SiGe (P3m1) was studied in r²SCAN, where its volume equals 21.4 Å³/atom. An isolated sheet of HfSnSeS3 (uniaxially strained in-plane by -0.8%, normal to a shortest lattice vector) was studied in GGA-PBE (remark: doubtful: the gap is so narrow that the bands may be inverted), where its hole mass (harmonic mean over directions) equals 0.399 m_e. rhombohedral ordered Cd0.25Zn0.75S0.5Se0.5 (R3m, #160) was studied in GGA-PBEsol, where its mean electron effective mass equals 0.11 m_e. AlB5N6 (Cm) (at 8 GPa) was studied in LDA, where its longest distance from N to its first shell of neighbours equals 1.804 Å and its change in volume equals -2.170 %. Within LDA, hexagonal Li8GeO6 (P63cm, #185) is found to have an elastic constant C33 of 158.2 GPa, an elastic constant C44 of 64.46 GPa, a Poisson's ratio (Hill average) of 0.229, a longitudinal speed of sound in a polycrystal of 7.643 km/s, a transverse speed of sound in a polycrystal of 4.530 km/s and an elastic Debye temperature of 723.5 K. tetragonal potassium scandium niobium oxide KScNb2O6 (P4/mmm, #123) (external pressure of 15 GPa) was studied in GGA-PBE, where its density of states within about 0.2 eV of the Fermi level equals 0.462 states/eV per atom. hexagonal tungsten selenide WSe3 (P6/mmm, #191) was studied in PBE+U, where its density of states within about 0.4 eV of the Fermi level equals 0.604 states/eV per atom. orthorhombic potassium scandium hafnium oxide KScHf2O6 (Amm2, #38) (external pressure of 10 GPa) was studied in GGA-PBEsol, where its volume equals 12.8 Å³/atom. Within MACE-MPA-0 (machine-learned potential), rhombohedral LaCo2BO6 (R32, #155) is found to have a lowest optical phonon at the zone centre (negative if imaginary) of -110.8 cm⁻¹. cubic zinc oxide ZnO (F-43m, #216) (ε_biax = -1% in the (111) plane) was studied in PET-OMat-S (machine-learned potential) (remark: without LO-TO splitting), where its highest zone-center phonon frequency equals 372 cm-1. In the lab, ZnO (P63mc) shows a highest zone-centre phonon of 552 cm⁻¹ (the silent B1 mode, at 10 K, by inelastic neutron scattering, on a single crystal). Sr3Ni2O6 (R-3c) was studied in r²SCAN, where its largest spin moment on one atom equals 1.640 μB. Within PBE+D3, Si2CO6 (C2) (+1.2% uniaxial strain along [010]) is found to have a mean electron effective mass of 0.54 m_e. monoclinic hafnium sulfide HfS3 (P21/m, #11) (ε_biax = +3% in the (001) plane) was studied in PBE+D3(BJ) (remark: doubtful), where its static dielectric constant equals 11.1. cubic BaPbFeBiO6 (F-43m, #216) (treated as non-magnetic) was studied in GGA-PBE (remark: doubtful: it includes the strain energy of another functional's geometry), where its energy relative to the ferromagnetic start equals 1298 meV per Fe atom. orthorhombic lead tin tantalum oxide Pb4Sn2Ta2O13 (Imm2, #44) was studied in GGA-PBE, where its mean electron effective mass equals 0.35 m_e. CdSiSeTe2 (R3m) (-1.2% biaxial strain in the (0001) plane) was studied in rVV10, where its energy relative to the unstrained cell equals 2.028 meV/atom and its mean in-plane stress, positive in tension equals -1.087 GPa.